Calculated properties

ordered Sn0.5Ge0.5 (P-3m1) (+1.6% biaxial strain in the (0001) plane) was studied in GFN1-xTB (tight binding), where its E_strain equals 3.810 meV/atom and its direction-averaged in-plane stress σip (positive for tension) equals 1.359 GPa.
GaPOS3 (P1) (+2.4% uniaxial strain along [001], other dimensions held) was studied in r²SCAN (remark: without LO-TO splitting), where its highest phonon wavenumber at q = 0 (without LO–TO splitting) equals 983 1/cm.
SnAg2GeBr6 (R3) was studied in HSE06+BSE, where its Eb (lowest direct exciton) equals 0.704 eV and its RI at 589 nm (incl. excitons) equals 2.392.
Within vdW-DF3-opt2, cubic ZnSe is found to have a V/N of 23 Å³ per atom. Experiment gives it a volume of 22.55 Å³/atom (diffraction).
Within PET-OMat-S (machine-learned potential), ZnPdF4 (I-4) is found to have a V/N of 17 Å³ per atom.
Within GGA-PBEsol, NaGeSb (P63mc) (+2% biaxial strain in the (0001) plane, other dimensions held) is found to have a frequency of the lowest Γ-point optical mode (negative values denote imaginary frequencies) of 30.85 1/cm.
Within optB88-vdW, ZrIn2N2 (R-3m) is found to have an electron effective mass of 1.39 m_0.
chalcopyrite CuInS2 (I-42d) (at 4.5 GPa) was studied in PET-MAD-S 1.6 (machine-learned potential), where its V/N equals 20 Å³ per atom. In experiments on CuInS2 (I-42d) at ambient pressure, the volume is 21.04 Å³/atom (diffraction).
Co2MnFe3 (Cmmm) was studied in PET-OMat-S (machine-learned potential), where its frequency of the lowest Γ-point optical mode (negative values denote imaginary frequencies) equals 180.2 1/cm.
Ti6Zr3CN2 (C2/m) was studied in r²SCAN, where its frequency of the lowest Γ-point optical mode (negative values denote imaginary frequencies) equals 119.5 1/cm.
Li4CuNI2 (Immm) was studied in DFT-LDA, where its formation energy per atom equals -1.1 eV/atom.
Within r2SCAN+SOC, hexagonal SnNi3 (+2.4% uniaxial strain along [1-100]) is found to have a DOS near EF (about ±0.2 eV) of 0.593 states/eV per atom, an E_strain of 4.796 meV/atom and a tension-positive uniaxial stress of 4.862 GPa.
LiHSe (Cc) was studied in HSEsol, where its calculated bandgap equals 3.7 eV.
Within r²SCAN, Al3SnGd (I4mm) (on the lattice of GdGaAl3) is found to have a net magnetization of 1.4 μB per atom.
Within GGA-PBEsol, RbCs3Fr2H6 (Cm) is found to have a VRH shear modulus G of 7.67 GPa, a polycrystalline Young's modulus (Hill) of 18.41 GPa, a polycrystalline Poisson's ratio ν (Hill average) of 0.200, a longitudinal acoustic velocity (polycrystalline average) of 2.188 km s⁻¹ and a polycrystalline transverse sound velocity of 1.340 km s⁻¹.
Within GGA-PBEsol, IrPSe (Pmn21) (on the lattice of IrPTe) is found to have a calculated lowest direct bandgap of 1.283 eV.
Within PET-MAD-S 1.6 (machine-learned potential), Sr2TlKBr6 (R3) is found to have a VRH shear modulus G of 5.98 GPa, a polycrystalline Young's modulus (Hill) of 16.23 GPa, a C11 of 29.45 GPa, a C12 of 18.18 GPa, a C13 of 15.39 GPa and a C33 of 19.56 GPa.
Within r²SCAN, delafossite CuAlO2 (R-3m) is found to have a VRH shear modulus G of 89.26 GPa, a polycrystalline Young's modulus (Hill) of 231.4 GPa, a C11 of 322.3 GPa, a C12 of 80.86 GPa, a C13 of 89.73 GPa and a C33 of 606.8 GPa.
ordered Mg0.75Hg0.25S (P-43m) was studied in r²SCAN, where its electron effective mass equals 0.23 m_0.
W2TiC2 (Immm) was studied in r2SCAN+rVV10, where its V/N equals 12 Å³ per atom.
Within r²SCAN, ZnRu2Sc3 (P4/mmm) is found to have a V/N of 17 Å³ per atom.
CaLuTeSe (R3m) was studied in PET-OMat-S (machine-learned potential), where its formation energy per atom equals -1.6 eV/atom.
MgAg2SnSe4 (P-42m) (on the lattice of MgAg2SnS4) was studied in HSE, where its calculated bandgap equals 1.0 eV.
Within mBEEF, ZnCaSr (P4/nmm) is found to have a formation energy per atom of -0.1 eV/atom.